First-principles data

formula, symmetry, case, observed, theory, remark, result
SnHgTi2(110) surface, "Pmmm, No. 47", 4.8 Å thick film, -, PBE, -, work function 4.21 eV
MoSeTe, "P63mc, No. 186", "nanosheet, layer number N = 1", -, LDA, doubtful, ionization potential 5.00 eV
Ge3Sn, "R3m, No. 160", -, -, PBE, -, theoretical band gap 0.00 eV
SnLa2, "P63/mmc, No. 194", -, -, r²SCAN, -, volume 32.2 Å³ per atom
Cr2CO(11-20) surface, "P-6m2, No. 187", 6.8 Å thick film, -, AM05, doubtful: it includes the strain energy of another functional's geometry, surface energy 2.42 J/m²
Al2In2Sr, "Imm2, No. 44", -, -, r2SCAN+rVV10, -, density of states within about 0.2 eV of the Fermi level 0.236 states/eV per atom
PdNiGe2, Pmn21, "neutral Ni interstitial, 32-atom cell, from the pure elements", -, PBEsol, -, defect formation energy 0.23 eV
BP, -, "(110) film, about 8 Å thick, with N for the outermost P", -, LDA, -, ionization potential 5.27 eV
Ga6Se5S, -, nanosheet, -, PW91, -, theoretical band gap 2.21 eV
BiSbTe3, "P2/m, No. 10", "nanosheet, layer number N = 1", -, PBE+D3(BJ), -, electron affinity 4.26 eV
SnGe2S3, "P3m1, No. 156", "neutral Ge monovacancy (V_{Ge}) (site 2 of 2), 24 atoms per supercell", -, PBEsol, -, mean outward shift of the defect site's first shell of neighbours 0.095 Å; largest shift of a host atom 0.254 Å
TiHfN2(11-20) surface, "P-6m2, No. 187", 9.2 Å thick film, -, PBEsol, doubtful: it includes the strain energy of another functional's geometry, surface energy 3.00 J/m²
NiPdSi2, "Pmc21, No. 26", -, -, PBE, -, lattice constant a 3.399 Å; lattice constant b 5.929 Å; lattice constant c 5.410 Å
GeSi2C2Sn, "I-4m2, No. 119", -, -, PET-MAD-S 1.6 (machine-learned potential), -, elastic constant C44 116.7 GPa; Poisson's ratio (Hill average) 0.234; Vickers hardness (empirical estimate) 12.75 GPa; longitudinal speed of sound in a polycrystal 7.027 km/s; transverse speed of sound in a polycrystal 4.142 km/s; elastic Debye temperature 550.8 K
InGaSbBi(11-20) surface, "R3m, No. 160", 4.5 Å thick film, -, PBEsol, -, mean distance to the nearest neighbour 2.698 Å; distance between the film's outermost nuclei 3.221 Å; shortest distance between two atoms 2.611 Å
indium nitride(10-10) surface, -, 12.3 Å thick film, -, TPSS, -, ionization potential 4.99 eV
GeSi3O8, C2/m, "B substituting for Si (site 2 of 2), 1 in 9", -, PBEsol, doubtful, net spin moment of the cell 0.469 μB; largest spin moment on one atom 0.129 μB
Lu2VAsS8, I-4m2, -, -, PBE, -, hole mass (harmonic mean over directions) 1.224 m_e
Ni6Co(100) surface, "C2/m, No. 12", 9.9 Å thick film, -, vdW-DF, doubtful: it includes the strain energy of another functional's geometry, surface energy 2.30 J/m²
SnGe2Te3, "Cm, No. 8", "Sb atom occupying a Sn lattice site (Sb_{Sn}), 1 in every 4 substituted", -, r²SCAN, -, lattice constant a 7.758 Å; lattice constant b 4.267 Å
Ru2BiTiO6, "R3, No. 146", -, -, revPBE, -, theoretical band gap 0.00 eV
MoNbTi2Zr4Si8, "Cm, No. 8", -, -, PET-MAD-S 1.6 (machine-learned potential), -, shear modulus (Hill average) 96.74 GPa; Young's modulus (Hill average) 239.3 GPa; highest zone-centre vibration of the computed cell 464.4 cm⁻¹; energy of mixing from Zr2TiMoSi4 and Zr2TiNbSi4 in the Pm structure -2.166 meV/atom
breithauptite (nickel antimonide), "P63/mmc, No. 194", "(10-10) surface plane, 6.9 Å thick film", -, LDA, -, surface energy 1.34 J/m²
rhombohedral bismuth triiodide, -, "nanosheet, 2-layer slab", "BiI3 (R-3): ionisation energy = 6.3 eV (film, ultraviolet photoelectron spectroscopy)", HSE06+D3(BJ), -, ionization potential 6.96 eV